Calculated properties

Task: estimate the r²SCAN+U result for La<sub>3</sub>MoO<sub>6</sub> in R-3 (temp. 600 K).
Answer: lattice thermal conductivity within one 100 nm grain (a) 2.7 W/(m K), lattice thermal conductivity within one 100 nm grain (b) 2.7 W/(m K) and lattice thermal conductivity within one 100 nm grain (c) 1.9 W/(m K)

Task: estimate the r2SCAN result for SrGa2Si2O8 in P21/c (at 300 K).
Answer: lattice thermal conductivity within one 100 nm grain (a) 2.2 W/(m K), lattice thermal conductivity within one 100 nm grain (b) 1.9 W/(m K) and lattice thermal conductivity within one 100 nm grain (c) 2.1 W/(m K)

Measurements on FeNb3S6 (P6322) find a volume of 17.53 Å³/atom (diffraction).
Q: What does r2SCAN give for FeNb3S6 in P6322?
A: The volume is 17.9 Å³ per atom.

Q: What does r²SCAN+U give for FeSiP<sub>3</sub>O<sub>11</sub> in R-3c?
A: The energy above hull is 0.0 meV/atom and the density is 2.99 g/cm³.